Simulation summary

fcc nickel by r²SCAN => average volume per atom 11 A^3/atom [lab value: volume 10.94 Å³/atom (293 K, diffraction)]